We ran DFT (r2SCAN) on the (001) surface of NiCu8 (I4/mmm) (5.3 Å film) (remark: doubtful) and found that its density of states within about 0.2 eV of the Fermi energy is 0.407 states/eV per atom. We ran DFT (r2SCAN) on the neutral Ca vacancy (13-fold site) in intermetallic Ca3Mg2Ag (#123) (24 atoms per supercell) and found that its average outward displacement of the defect's nearest neighbors is -0.154 Å and its maximum change in position of a host atom is 1.689 Å. When Bi2 Pb1 Se1 Te3 (#6) is calculated with hybrid DFT (HSE06), the calculated energy gap is 1.05 eV. We ran DFT (PBEsol) on a neutral H interstitial in BaCoTaO5 (C2/c) (32-atom cell) and found that its density of states within about 0.4 eV of the Fermi energy is 0.311 states/eV per atom, its near-E_F spin polarization is -98.55 %, its cell spin magnetic moment is 15 Bohr magnetons and its largest atomic spin magnetic moment is 2.656 Bohr magnetons. We ran MACE-MPA-0 (machine-learned potential) on RuO2 (C2/m) and found that its ΔH_f is -1.10 eV per atom. In experiments on RuO2 (P42/mnm), the formation enthalpy is -72.8 kcal/mol (298 K). We ran N12-SX on a neutral Zn vacancy in CdZnO2 (I-42d) (32-atom cell) and found that its calculated largest gap near E_F is 0.711 eV, its calculated ε(lowest unoccupied) − ε(highest occupied) is 0.491 eV, its cell spin magnetic moment is 2 Bohr magnetons and its largest atomic spin magnetic moment is 0.406 Bohr magnetons. We ran DFT (PBEsol) on a neutral Ru-on-Al antisite (4-fold site) in RuPtAl4 (R-3m) (24-atom cell) and found that its density of states within about 0.4 eV of the Fermi energy is 0.530 states/eV per atom. When a (11-20) slab of CaMg5P4 (calcium magnesium phosphide) (#164) (4.2 Å slab) is calculated with DFT (r2SCAN), the ionization potential (IP) is 4.62 eV. We ran hybrid DFT (HSE06) on an Ag-for-Cu substitution (site 3 of 3) in C3 Cu2 S3 (#2) (site fraction 1/8) (remark: doubtful: the average over energy may be far from the value at the Fermi level itself, and can even change the other way) and found that its density of states within about 0.4 eV of the Fermi energy is 0.109 states/eV per atom. When a neutral Zn-on-Te antisite defect (site 1 of 2) in BeZnTe2 (beryllium zinc telluride) (#26) (32 atoms per supercell) is calculated with DD-RSH-CAM, the calculated largest gap near E_F is 1.247 eV, the calculated ε(lowest unoccupied) − ε(highest occupied) is 1.247 eV and the cell spin magnetic moment is 2 Bohr magnetons. When a (100) slab of NiSnSb (nickel tin antimonide) (#31) (10.3 Å slab) is calculated with DFT (r2SCAN), the calculated energy gap is 0.00 eV. We ran DFT (LDA) on a (11-20) slab of Y2SnC (yttrium tin carbide) (#194) (7.2 Å slab) (remark: doubtful: it includes the strain energy of another functional's geometry) and found that its surface energy σ is 1.22 J m-2. We ran rVV10 on CuSnSb (P3m1) and found that its bulk modulus B is 26 GPa. When an Au-for-Rh substitution in intermetallic Y4RhAl (#216) (site fraction 1/4) is calculated with PET-OMat-S (machine-learned potential), the ΔE_sub is 0.24 eV. We ran r2SCAN+SOC on the (110) surface of PdPt3Ge2 (Pmc21) (9.9 Å film) (remark: doubtful: it includes the strain energy of another functional's geometry) and found that its surface energy σ is 1.28 J m-2. When a film, in (110) orientation, of Sc2CuS (scandium copper sulfide) (approximately 10 Å thick, indexed in the ordered unit cell, with Y on the outermost Sc sites) is calculated with DFT (r2SCAN), the work function Φ is 2.81 eV. When Mo2N3 (molybdenum nitride) (#8) is calculated with hybrid DFT (HSE06), the calculated ε(lowest unoccupied) − ε(highest occupied) is 0.000 eV. When half-Heusler HfPtPb is calculated with vdW-DF-C09, the orientationally averaged effective hole mass (harmonic average) is 0.282 m₀. We ran DFT (PBEsol) on Zr2N (zirconium nitride) (#164) and found that its mean atomic volume is 16.0 Å3/atom. We ran DFT (r2SCAN) on a La-for-Sr substitution in intermetallic SrCuBi (#129) (site fraction 1/8) and found that its unit-cell edge length a is 4.778 Å, its lattice parameter c is 7.138 Å, its average of the 10 shortest interatomic distances from the doping site is 3.301 Å and its relative change in mean atomic volume is -0.350 %. We ran DFT (PBEsol) on a Fe-for-Ga substitution in chalcopyrite copper gallium selenide (#122) (site fraction 1/8) (remark: doubtful: the moment doesn't fit the electron count, so bands are partly filled on this k-mesh) and found that its cell spin magnetic moment is 4.188 Bohr magnetons and its largest atomic spin magnetic moment is 3.154 Bohr magnetons. When a (100) slab of ordered Mg0.5Zn0.5Se (#31) (6.1 Å slab) is calculated with hybrid DFT (HSE06), the calculated minimum direct band gap is 3.294 eV. We ran DFT (PBEsol) on a (100) slab of intermetallic La2Rh2Au (#127) (3.7 Å slab) and found that its calculated energy gap is 0.00 eV. We ran hybrid DFT (HSE06) on LiCaGaN2 (lithium calcium gallium nitride) (#14) and found that its unit-cell edge length a is 5.767 Å, its b is 6.909 Å and its lattice parameter c is 5.871 Å. In the lab, it shows a = 5.79, b = 6.969, c = 5.895 Å (on the paper's own axes).